Simulation summary

crystal	symmetry	case	functional	remark	result	lab value
CsAuSe2S(001) surface	C2/c	film 3.5 angstroms in thickness	DFT-LDA	doubtful: it includes the strain energy of another functional's geometry	surface energy σ 0.2 J m-2	-
ErTl	Pm-3m	(110) surface, 5.3 Å film	DFT (PBEsol)	-	surface energy σ 0.8 J m-2	-
YCr2O6 (yttrium chromium oxide)	P-31m	nickel replacing chromium (Ni_Cr), 1 of 6 replaced	SCAN+rVV10	-	electronic density of states near the Fermi level (within about 0.4 eV) 0.384 states/eV per atom; spin polarization around the Fermi energy 100 %; net spin magnetic moment per cell 7 μ_B; largest single-site spin moment (m_max) 1.757 μ_B	-
chalcopyrite AgGaSe2	-	molybdenum replacing gallium (Mo_Ga), 1 of 10 replaced	PBEsol+DMFT	-	largest persistent d-electron local moment in the paramagnet 1.007 μ_B; max. d-shell μ_inst 1.756 μ_B	-
HfNi12Al3 intermetallic	P4/mmm	silver replacing nickel (Ag_Ni) (site 3 of 5), 2.08% Ag doping	DFT (PBEsol)	-	electronic density of states near the Fermi level (within about 0.4 eV) 0.897 states/eV per atom; spin polarization around the Fermi energy -16.16 %; net spin magnetic moment per cell 5.984 μ_B; largest single-site spin moment (m_max) 0.249 μ_B	-
TaZn3 intermetallic	P4/mmm	-	r2SCAN+SOC	-	electronic density of states near the Fermi level (within about 0.4 eV) 0.240 states/eV per atom	-
Sc3Ir2Ni intermetallic	P-3m1	ruthenium replacing iridium (Ru_Ir) (site 2 of 3), 1 of 12 replaced	HSE06 hybrid DFT	-	electronic density of states near the Fermi level (within about 0.4 eV) 0.374 states/eV per atom	-
CoPt3Ni3 intermetallic	Imm2	-	DFT (PBEsol)	-	magnetization M 0.7 μ_B/atom	-
Sr2SiF8	C2/m	-	DFT (PBEsol)	-	volume 14 Å^3/atom	-
Y2Au2Bi intermetallic	P4/mbm	-	DFT (PBEsol)	-	volume 24 Å^3/atom	-
Au5Ag intermetallic	P-62m	(10-10) surface plane, film 17.2 angstroms in thickness	r2SCAN+SOC	-	electronic density of states near the Fermi level (within about 0.2 eV) 0.295 states/eV per atom	-
In3Ga2AsSb4	Imm2	(100) surface, 8.9 Å film	DFT (PBEsol)	-	surface energy σ 0.5 J m-2	-
β-PtO2	Pnnm	(110) surface, 15.9 Å film	TASK	-	computed band gap 0.0 eV	PtO2 (P-3m1): band gap = 1.3 eV (film, optical)
Mg2Cd3S4Te	I-4m2	silver replacing cadmium (Ag_Cd) (next to 4 S), 1 of 15 replaced	r2SCAN+D3(BJ)	-	net spin magnetic moment per cell 1 μ_B; largest single-site spin moment (m_max) 0.130 μ_B	-
LiCrSe2	P-3m1	(11-20) surface, 10.9 Å film	r2SCAN meta-GGA	-	largest single-site spin moment (m_max) 3.093 μ_B	-
BaHfS3 (barium hafnium sulfide)	R-3c	(10-10) surface plane, film 6.1 angstroms in thickness	HSE06 hybrid DFT	-	surface energy σ 0.6 J m-2	-
SnGe8C(11-20) surface	R3m	film 3.9 angstroms in thickness	SOGGA	doubtful: it includes the strain energy of another functional's geometry	surface energy σ 0.6 J m-2	-
Au6Ag2Zn3 intermetallic	C2/m	mercury replacing silver (Hg_Ag), 1 of 6 replaced	r2SCAN-L	-	electronic density of states near the Fermi level (within about 0.4 eV) 0.251 states/eV per atom	-
ScIn2AlO6	C2/m	Mn substituting for Sc, 1 in 4	DFT (PBEsol)	-	net spin magnetic moment per cell 4 μ_B; largest single-site spin moment (m_max) 3.317 μ_B	-
MgBe2N2 (magnesium beryllium nitride)	P-3m1	(10-11) surface plane, film 11.4 angstroms in thickness	r2SCAN meta-GGA	-	E_vac − E_CBM 0.9 eV	-
Rb3KAg2Sb2	Pm	Na substituting for K, 1 in 4	HSE06 hybrid DFT	-	substitution energy 0.3 eV	-
HfCuZn intermetallic	P-6m2	(11-20) surface plane, film 12.8 angstroms in thickness	TASK	-	electronic density of states near the Fermi level (within about 0.2 eV) 0.740 states/eV per atom	-
In8P3As5	R3m	neutral In vacancy (site 5 of 8), 48-atom cell	B3PW91	doubtful: a hybrid seldom loses a moment, so this one has probably kept a false state from its start	computed energy gap between occupied and unoccupied states 0.000 eV; net spin magnetic moment per cell 0.000 μ_B; largest single-site spin moment (m_max) 0.284 μ_B	-
Cd4SiGeSe8	Amm2	-	DFT (PBEsol)	-	conduction-band effective mass 0.17 m₀	-